C6H5BrN2 (P21/c): theory against experiment

### Volume
| source | value | notes |
|---|---|---|
| lab | 12.28 Å³/atom | 173 K, diffraction |
| r2SCAN+rVV10 | 11.77 Å³/atom | calculated |